formula	space group	case	method	result	experiment
RuTi₂	I4/mmm	-	DFT-LDA	density of electronic states g(E) within roughly 0.2 eV on either side of the Fermi level 1.040 states/eV per atom; mean carrier speed at the Fermi energy 2.890 10⁵ m/s	-
Sc₂PdAg	P4/mmm	-	WC	density of electronic states g(E) within roughly 0.2 eV on either side of the Fermi level 0.855 states/eV per atom; mean carrier speed at the Fermi energy 4.477 10⁵ m/s	-
MgTaIr₂	I4/mmm	-	HISS	density of electronic states g(E) within roughly 0.2 eV on either side of the Fermi level 0.174 states/eV per atom; mean carrier speed at the Fermi energy 9.923 10⁵ m/s	-
TaCoPtZn	I-4m2	-	optB86b-vdW	density of electronic states g(E) within roughly 0.2 eV on either side of the Fermi level 0.448 states/eV per atom; mean carrier speed at the Fermi energy 2.317 10⁵ m/s	-
titanium(II) sulfide (TiS)	P6₃/mmc	-3.6% uniaxial strain parallel to [1-100]	WC	density of electronic states g(E) within roughly 0.2 eV on either side of the Fermi level 0.523 states/eV per atom; mean carrier speed at the Fermi energy 2.760 10⁵ m/s	-
δ′-niobium mononitride	-	+1.6% uniaxial strain parallel to [0001]	r2SCAN meta-GGA	density of electronic states g(E) within roughly 0.2 eV on either side of the Fermi level 0.180 states/eV per atom; mean carrier speed at the Fermi energy 4.150 10⁵ m/s; unscreened plasma energy averaged over polarisation directions 2.821 eV; basal-plane Drude plasma energy ħω_p 2.655 eV; c-axis unscreened plasma energy 3.128 eV; direction-averaged ρλ 28.36 10⁻¹⁶ Ω m²	NbN (Fm-3m): plasma energy = 8.89 eV (film, Drude-Lorentz fit to a published dielectric function), plasma energy = 10.6 eV (film, ellipsometry)
CaCo₂P₂	I4/mmm	-	r²SCAN+rVV10	density of electronic states g(E) within roughly 0.2 eV on either side of the Fermi level 0.428 states/eV per atom; spin polarisation of the electronic states near the Fermi level 20.69 %; highest spin magnetic moment among all atomic sites 0.721 μ_B	ordered moment = 0.32 μB (collapsed tetragonal, powder, for Co, neutron diffraction)
YZnSi	I4₁md	cell parameters taken from LaZnSi	DFT (PBEsol)	density of electronic states g(E) within roughly 0.2 eV on either side of the Fermi level 0.446 states/eV per atom; unscreened plasma energy averaged over polarisation directions 3.941 eV; basal-plane Drude plasma energy ħω_p 3.947 eV; c-axis unscreened plasma energy 3.927 eV; direction-averaged ρλ 17.82 10⁻¹⁶ Ω m²; in-plane ρ0 × λ (⊥ c) 17.64 10⁻¹⁶ Ω m²	-
Ba₂RuRhSn₂	P-4m2	cell parameters taken from Ba₂RuRhGe₂	DFT (PBEsol)	density of electronic states g(E) within roughly 0.2 eV on either side of the Fermi level 0.844 states/eV per atom	-
V₇Cr	I4/mmm	+3% biaxial (001) strain at constant perpendicular cell length	DFT-LDA	density of electronic states g(E) within roughly 0.2 eV on either side of the Fermi level 1.738 states/eV per atom	-
Hf2RuRh	Fm-3m	on the lattice of Ti2RuRh	SG4	density of electronic states g(E) within roughly 0.2 eV on either side of the Fermi level 0.610 states/eV per atom; mean carrier speed at the Fermi energy 4.845 10⁵ m/s	-
RbNaCdF₆	P312	[11-20]–[0001] shear strain: +1.5%	r2SCAN meta-GGA	density of electronic states g(E) within roughly 0.2 eV on either side of the Fermi level 1.218 states/eV per atom; strain energy per atom 0.152 meV/atom; shear stress component 0.173 GPa	-
CaZn2	Fd-3m	-	HSE12s	density of electronic states g(E) within roughly 0.2 eV on either side of the Fermi level 0.457 states/eV per atom	-
TiAl5	C2/m	-	optB86b-vdW	density of electronic states g(E) within roughly 0.2 eV on either side of the Fermi level 0.685 states/eV per atom	-
Sc2MnCo2Sn	P-3m1	-	PBEsol+SOC	density of electronic states g(E) within roughly 0.2 eV on either side of the Fermi level 0.705 states/eV per atom; highest spin magnetic moment among all atomic sites 3.176 μ_B; maximum absolute local orbital moment 0.045 μ_B	-
Sn₂Si	Imma	-	r2SCAN meta-GGA	density of electronic states g(E) within roughly 0.2 eV on either side of the Fermi level 0.079 states/eV per atom	-
Si₄GeSn₃	P2	-	DFT-LDA	density of electronic states g(E) within roughly 0.2 eV on either side of the Fermi level 0.038 states/eV per atom	-
Sn₅Ge₂Si₃	R3m	-	DFT (PBEsol)	density of electronic states g(E) within roughly 0.2 eV on either side of the Fermi level 0.190 states/eV per atom; G_Hill 26.05 GPa; VRH Young's modulus 67.21 GPa; c11 84.31 GPa; c12 37.49 GPa; c13 31.84 GPa	-
Zr₂VRh	P4/mmm	-	rSCAN	density of electronic states g(E) within roughly 0.2 eV on either side of the Fermi level 1.099 states/eV per atom; mean carrier speed at the Fermi energy 3.162 10⁵ m/s	-
Al₂GaN₂As	P3m1	-	LDA+SOC	density of electronic states g(E) within roughly 0.2 eV on either side of the Fermi level 0.154 states/eV per atom	-
HfTiNbC₃	I4mm	-	MS-PBEl	density of electronic states g(E) within roughly 0.2 eV on either side of the Fermi level 0.245 states/eV per atom	-
Rh₂Ni₂Mg₃In	Fmmm	(100) biaxial strain, ε = -3%	DFT (PBEsol)	density of electronic states g(E) within roughly 0.2 eV on either side of the Fermi level 0.319 states/eV per atom; strain energy per atom 13.87 meV/atom; average in-plane normal stress (+ tensile, − compressive) -4.686 GPa	-
BaPtAs₂	P2/m	-	BEEF-vdW	density of electronic states g(E) within roughly 0.2 eV on either side of the Fermi level 0.134 states/eV per atom	-
TaTi2SiC4	P3m1	-1.6% uniaxial strain along [0001]	DFT (PBEsol)	density of electronic states g(E) within roughly 0.2 eV on either side of the Fermi level 0.274 states/eV per atom; strain energy per atom 1.851 meV/atom; uniaxial stress (tension positive) -2.958 GPa	-